First-principles data

We ran optB88-vdW on ZnAlCl4 [P-1] (remark: doubtful: it includes the strain energy of another functional's geometry) and found that its formation energy is -1.52 eV/atom. Experimentally, unstrained MoSi2 (I4/mmm) has a highest zone-centre phonon of 440 cm⁻¹ (Raman scattering). When β-moly disilicide [P6<sub>2</sub>22] (sheared by +3.6% between the [1-100] and [0001] axes) is calculated with PET-OMAD-S (machine-learned potential) (remark: without LO-TO splitting), the highest zone-center phonon frequency is 404 cm-1. We ran PBEsol on AgAuIn<sub>2</sub> [I4mm] and found that its density is 10.50 g/cm³, its mean distance to the nearest neighbour is 2.852 Å, its lattice constant a is 3.264 Å, its lattice constant c is 15.87 Å and its mean distance from the Au site to its 12 nearest neighbours is 2.994 Å. When Fe<sub>3</sub>Ge<sub>3</sub>HfRu<sub>3</sub>Ti<sub>2</sub> [Imm2] is calculated with r²SCAN, the density is 10.01 g/cm³, the mean distance to the nearest neighbour is 2.553 Å, the lattice constant a is 4.221 Å, the lattice constant b is 12.66 Å, the lattice constant c is 5.976 Å and the mean distance from Ti to its 8 nearest neighbours is 2.568 Å.